We ran Boltzmann equation in the hybrid HSE06 on RbCrV$_3$O$_8$ (Cm) (temperature: 300) and found that its mean frequency-normalised phonon linewidth at 300 K from HSE06 Boltzmann transport is 3.50 % and its relative weight of the Wigner coherence term in κ$_{lat}$ at 300 K (BTE with the HSE06 hybrid functional) is 6.66 %.
When TiTa$_6$MnFe$_8$Sb$_8$ (F$\bar{4}$3m) (double counting: fixed, bands: r2scan, kelvin: 600) is calculated with r²SCAN+DMFT at 600 K with a fixed double counting, the relative change in ρ at one-tenth of the assumed scattering rate is 71 %.
When CsCu$_2$NbTe$_4$ (C2) (temperature: 300, bands: hse06, carriers: electrons, doping: 19) is calculated with AMSET without the carriers' screening of phonons (r²SCAN's bands fitted to HSE06's, with spin-orbit coupling), the n-type carrier mobility at 300 K computed with AMSET is 5 cm2/V·s, the electron drift mobility along the second-best axis at T = 300 K from AMSET is 3 cm2/V·s, the relative contribution of polar optical phonons to electron scattering in the pure crystal at 300 K is 98 %, the polar optical phonon scattering rate of electrons in the pure crystal at 300 K is 147.4 per ps, the AMSET carrier mobility at an n-type doping level of 10¹⁹ cm⁻³ and T = 300 K is 4 cm2/V·s and the n-type electrical conductivity from AMSET at a carrier density of 10¹⁹ cm⁻³ and T = 300 K is 7 S/cm.
We ran r²SCAN+U+rVV10 on Cu$_2$SiC$_2$O$_2$F$_6$ (P$\bar{3}$) and found that its ρ is 2.45 g cm⁻³ and its formation energy ΔE$_{cp}$ relative to the most competing phases is 152 meV per atom.
When TiSn$_3$O$_8$ (Immm) is calculated with r2SCAN meta-GGA, the theoretical min. direct gap is 2.55 eV.
When La$_2$MgSi$_2$S$_2$ (R$\bar{3}$m) (spin-orbit: if heavy) is calculated with r2SCAN meta-GGA, the phonon-limited resistivity at 300 K along the most conductive direction (r2SCAN, with any spin-orbit correction) is 18.51 uOhm cm, the resistivity anisotropy ρ$_{max}$/ρ$_{min}$ (r2SCAN, with any spin-orbit correction) is 53.50, the phonon-limited resistivity at 77 K from the Ziman formula (r2SCAN, including any spin-orbit correction) is 3.35 uOhm cm, the temperature coefficient of the phonon-limited resistivity at 300 K (r2SCAN, with any spin-orbit correction) is 0.404 % per K, the electron Drude lifetime τ$_D$ at T = 300 K from r2SCAN, with spin–orbit correction if any is 12.2 fs and the Drude plasma frequency from r2SCAN, SOC-corrected where applicable is 3.82 eV.
We ran r²SCAN+rVV10 on In$_2$Te$_4$S (P$\bar{1}$) (temperature: 300) and found that its r2SCAN-BTE phonon thermal conductivity at 300 K, maximised over all directions is 2.97 W/mK, its isotopically pure average lattice thermal conductivity at 300 K (r2SCAN, BTE) is 1.47 W/mK, its τ$_{4ph}$⁻¹/τ$_{tot}$⁻¹ for heat-carrying modes (r2SCAN-BTE, T = 300 K) is 10.0 %, its Λ at κ$_{cum}$/κ$_L$ = 0.5 (r2SCAN phonon BTE, 300 K) is 35.0 nm, its a-axis lattice thermal conductivity at 300 K (r2SCAN, phonon BTE) is 1.00 W/mK and its component of the lattice thermal conductivity tensor along b at 300 K (DFT-r2SCAN, BTE) is 2.97 W/mK.
We ran HSE06 hybrid DFT on Sr2Ga2O5 (Pbca) and found that its theoretical min. direct gap is 4.82 eV.
When Pd$_4$Au$_6$Po$_4$Te$_7$ (C2/m) (no spin) is calculated with r²SCAN+rVV10, the heat of formation is -0.09 eV per atom.
As measured, Ti3Nb2C3N2 (alloy, Fm-3m) has a Young's modulus of 480 GPa (sound velocity). We ran r2SCAN meta-GGA on Ti$_3$Nb$_2$C$_3$N$_2$ (P$\bar{3}$m1) and found that its rigidity modulus is 171 GPa and its Young's modulus (Y) is 430 GPa.
We ran r²SCAN+rVV10 on K$_2$In$_2$BiSb (C2/m) and found that its width of the hyperbolic energy window is 0.00 eV, its C*$_{ab}$ is 2, its lightness in CIE L*a*b* colour space is 71, its CIE a* is -1, its yellowness (b*) is -2 and its total solar absorptance of a smooth, flat surface is 59 %.
When MgMnPt$_2$O$_6$ (R3) is calculated with r²SCAN+U, the bulk elastic modulus is 174 GPa.
We ran r2SCAN meta-GGA on Ca$_3$LaIr (Pm$\bar{3}$m) and found that its ρ is 4.38 g cm⁻³, its formation energy ΔE$_{cp}$ relative to the most competing phases is 298 meV per atom, its crystal binding energy relative to isolated atoms is 3.52 eV per atom and its D(E$_F$) is 0.79 per eV per atom.
When Sc$_2$HfN$_3$ (P$\bar{3}$m1) is calculated with the Boltzmann equation for a metal (r²SCAN, scaled by Ziman's formula, with PBEsol's spin-orbit correction), the phonon-limited resistivity at 77 K from the Ziman formula (r2SCAN, including any spin-orbit correction) is 0.77 uOhm cm.
When Ti$_3$BeB$_5$ (P$\bar{6}$2m) is calculated with r2SCAN meta-GGA, the atomic volume is 8.9 Å^3/atom.
When LaIn$_3$S$_6$ (P2$_1$/m) is calculated with r²SCAN's bands fitted to HSE06's (with spin-orbit coupling), the bandgap of the input band structure (HSE06 with SOC) is 1.96 eV.
When Lu3Ga2Al3O12 (Ia-3d) is calculated with r2SCAN meta-GGA, the magnetization M is 0.00 Bohr magnetons per atom.
When KCu4Sb2 (R-3m) is calculated with r²SCAN+rVV10, the magnetization M is 0.00 Bohr magnetons per atom.
We ran HSE06 hybrid DFT on (PH$_4$)Cl·3HF (R3) and found that its theoretical min. direct gap is 7.20 eV.
When LiBeSb (R3m) is calculated with r²SCAN+rVV10, the bulk elastic modulus is 59 GPa.
We ran G₀W₀@r²SCAN on Na2SeO4 (Fddd) (gap: G0W0) and found that its theoretical smallest direct gap from G₀W₀, neglecting the electron–hole interaction is 7.57 eV.
When Hf$_8$ReOs$_7$ (Pm$\bar{3}$m) is calculated with r2SCAN meta-GGA, the heat of formation is -0.74 eV per atom.
When the (110) surface plane of ZrAg$_2$ (I4/mmm) is calculated with r2SCAN meta-GGA, the work function Φ is 4.42 eV.
We ran HSE06 hybrid DFT on langbeinite-type Tl$_2$Mg$_2$(SO$_4$)$_3$ and found that its optical permittivity ε$_{opt}$ is 2.79, its lowest optical phonon frequency ω$_{opt}$(Γ) is 35 cm^-1 and its maximum zone-center phonon frequency with LO-TO splitting is 1251 cm^-1.
We ran r2SCAN meta-GGA on NiP (Pbca) and found that its r2SCAN resistivity of a square wire of width 8 nm at 300 K is 61.9 uOhm cm.
When CuAu$_3$Ga$_2$Al$_2$Te$_8$ (P2) is calculated with derived from AMSET without the carriers' screening of phonons (r²SCAN's bands fitted to HSE06's, with spin-orbit coupling), and from the phonons' Boltzmann equation (r²SCAN+rVV10), the peak p-type ZT at 600 K with the lattice thermal conductivity scaled from 300 K is 1.40.
When Sr3IrO6 (P21/c) is calculated with Boltzmann equation in the hybrid HSE06, the relative weight of the Wigner coherence term in κ$_{lat}$ at 300 K (BTE with the HSE06 hybrid functional) is 19.14 % and the HSE06 average phonon linewidth-to-frequency ratio at 300 K is 3.8 %.
When MgZnO$_2$ (Pmc2$_1$) is calculated with r2SCAN meta-GGA, the clamped-ion permittivity ε$_∞$ computed with the r2SCAN functional is 3.39.
When Ti$_4$TaN$_3$ (Cmcm) is calculated with r2SCAN meta-GGA, the rigidity modulus is 84 GPa and the Young's modulus (Y) is 224 GPa.
We ran r²SCAN+rVV10 on CsDyCdTe$_3$ (Cmcm) and found that its heat of formation is -1.30 eV per atom.
We ran r²SCAN+rVV10 on Ba$_3$ScSbTeS$_3$ (P$\bar{3}$) and found that its heat of formation is -2.02 eV per atom.
We ran DFT (PBEsol) on AgCd$_4$O$_4$ (I4/m) and found that its ρ is 7.99 g cm⁻³, its formation energy ΔE$_{cp}$ relative to the most competing phases is 205 meV per atom and its D(E$_F$) is 0.26 per eV per atom.